Computed values

With PBEsol, we obtain for Sc₄Ge₂N [I4/mmm] a volume of 17.9 Å³ per atom. With OFR2, we obtain for ScHfN [P-6m2] (at 2.5 GPa) a volume of 14.9 Å³ per atom. With HSE06, we obtain for Zn₂STe [I4̄2d] a volume of 24.1 Å³ per atom. Calculations on Ga4Al4Te3SeS4 [P3m1] (-1.5% uniaxial strain along [11-20]) with HSE06+D3 yield a volume of 25.7 Å³ per atom. With MACE-MPA-0 (machine-learned potential), we obtain for CrNbN₂ [Cm] a volume of 9.8 Å³ per atom. In the lab, unstrained BaIrF6 (R-3) shows a volume of 14.38 Å³/atom (293 K, diffraction). With r2SCAN, we obtain for BaIrF6 [R-3m] (-1.5% uniaxial strain along [11-20]) a volume of 14.6 Å³ per atom. With HSE06, we obtain for Hf4MnRh3 [P4/mmm] (+2.4% uniaxial strain along [110]) a volume of 17.0 Å³ per atom. Calculations on Co₃CuAl₂ [P3m1] with MACE-MPA-0 (machine-learned potential) yield a volume of 12.0 Å³ per atom. Calculations on WRuCu [I4mm] ((110) plane strained biaxially by -1%) with MACE-MPA-0 (machine-learned potential) yield a volume of 13.6 Å³ per atom. With HSE06, we obtain for HfZrNi2Si4 [P4mm] (at 2 GPa) a volume of 14.7 Å³ per atom. With PET-OMat-S+D3(BJ) (machine-learned potential), we obtain for AgZnNbO₄ [I4̄] ((001) plane strained biaxially by -0.75%) a volume of 16.6 Å³ per atom. Calculations on CuAg₅ [Cmmm] ((001) plane strained biaxially by -3%) with SevenNet-l3i5 (machine-learned potential) yield a volume of 16.8 Å³ per atom. With MACE-MPA-0 (machine-learned potential), we obtain for BeCd3S2Te2 [R3m] a volume of 27.8 Å³ per atom. Calculations on Fe₄PtMn₄ [I4/mmm] with PBEsol yield a volume of 11.0 Å³ per atom. With LDA, we obtain for Cu2GaAlO4 [P-3m1] (+1.6% biaxial strain in the (0001) plane) a volume of 10.4 Å³ per atom. With MACE-MPA-0 (machine-learned potential), we obtain for NiTaF₆ [P4/mmm] (P4/mmm configuration, 33% heteroatomic pairs) a volume of 16.6 Å³ per atom. Calculations on Ba₆MoWO₁₂ [R3̄] ((101̄0) plane strained biaxially by -2%) with r2SCAN yield a volume of 18.1 Å³ per atom. With PET-OMAD-S (machine-learned potential), we obtain for TaV3Cu2 [P-1] a volume of 13.2 Å³ per atom. Calculations on Hf₂Sn₃Se₁₀ [C2/m] with r²SCAN+D3(BJ) yield a volume of 26.1 Å³ per atom. Calculations on Ti4AlGaC2 [P-6m2] with LAK yield a volume of 14.1 Å³ per atom. Calculations on Au₂GaAsSe₄ [I4̄] with r2SCAN yield a volume of 26.0 Å³ per atom. Calculations on Cd₃SnSe₂Te₂ [R3m] with PBEsol yield a volume of 25.5 Å³ per atom. With PBEsol, we obtain for Nb₆Co₇ mu phase (uniaxially strained by -2% along [0001]) a volume of 13.1 Å³ per atom. With PET-MAD-S 1.6 (machine-learned potential), we obtain for La₄CuAg₂In [R3̄m] a volume of 27.1 Å³ per atom. With r²SCAN-L, we obtain for Nb₂Co₃Zn₂ [R3̄m] (spin polarisation off) a volume of 14.0 Å³ per atom. Measurements on unstrained P (Cmce) find a volume of 19.03 Å³/atom (293 K, diffraction). With r²SCAN+D3(BJ), we obtain for A7 P (uniaxially strained by +0.5% along [11̄00]) a volume of 15.5 Å³ per atom. Calculations on GaVO4 [Cmcm] (-0.75% uniaxial strain along [100]) with HSE06 yield a volume of 11.6 Å³ per atom. With PBEsol, we obtain for Hg5BeS3Se3 [P3m1] a volume of 25.2 Å³ per atom. Calculations on Sr₂MgPBi [P4/mmm] with PBEsol yield a volume of 31.9 Å³ per atom. With r2SCAN, we obtain for RuPtNiAl [F4̄3m] a volume of 13.5 Å³ per atom. With r2SCAN, we obtain for WMn₂Ge [P4/mmm] ((001) plane strained biaxially by +1.5%) a volume of 12.8 Å³ per atom. Calculations on Y3NiZn2Al3 [P-62m] with PBEsol yield a volume of 19.0 Å³ per atom.